At the r2SCAN+D4 level, Ba3Ca3SeS5 (space group #8) (remark: doubtful) shows an electron effective mass of 0.43 m_e.
At the PET-MAD-S 1.6 (machine-learned potential) level, SrMgZn2Ge2 (space group P-3m1) (-1.6% biaxial strain in the (0001) plane) shows a lowest optical phonon at the zone centre (negative if imaginary) of 75.22 cm⁻¹.
According to MACE-MPA-0 (machine-learned potential), Ta2Au3 (space group #129) has a lowest optical phonon at the zone centre (negative if imaginary) of 39.39 cm⁻¹.
At the HSEsol+SOC level, MoZn3 (space group #123) shows a volume of 14 Å³/atom.
At the DFT-PBEsol level, MnPtNi2N (space group #123) shows a formation energy of -0.2 eV/atom.
According to DFT-HSE06, double perovskite Sr2AlNbO6 (+1% (110) biaxial strain) has a calculated band gap of 4.4 eV.
According to DFT-PBEsol, CsBaSbBr6 (space group #149) has a formation energy of -1.6 eV/atom.
According to DFT-HSE06, YZr2N3 (space group #164) has an elastic constant C33 of 445.1 GPa, an elastic constant C44 of 177.0 GPa, a Poisson's ratio (Hill average) of 0.218, a longitudinal speed of sound in a polycrystal of 8.149 km/s, a transverse speed of sound in a polycrystal of 4.894 km/s and an elastic Debye temperature of 692.8 K.
According to optB86b-vdW, body-centered cubic Ta (-0.5% (111) biaxial strain) has a volume of 18 Å³/atom. In experiments on unstrained Ta (Im-3m), the volume is 18.06 Å³/atom (diffraction).
At the revM11 level, InAl5P6 (space group #146) shows a calculated smallest direct gap of 7.425 eV.
At the r2SCAN+rVV10 level, hexagonal FeGe shows a magnetic moment of 1.1 μB/atom. When FeGe (B20, P213) is measured, the saturation moment per atom is 0.5 μB (bulk, field-saturated helimagnet).
According to MS1, CuZnHgBTe4 (space group #82) has an electron effective mass of 0.07 m_e.